Experiment gives Mg0.5Zn0.5O (alloy) a band gap of 4.5 eV (film, metastable solid solution). When trigonal ordered Mg0.5Zn0.5O (P3m1) (+2% [0001] uniaxial strain) is calculated with PBE+U, the calculated VBM–CBM gap is 2.33 eV.

In experiments on SnSSe (alloy, P-3m1), the band gap is 1.59 eV (nanostructure, diffuse reflectance). When SnSSe (P3m1) (on the lattice of GeSSe) is calculated with HSEsol, the calculated VBM–CBM gap is 0.85 eV.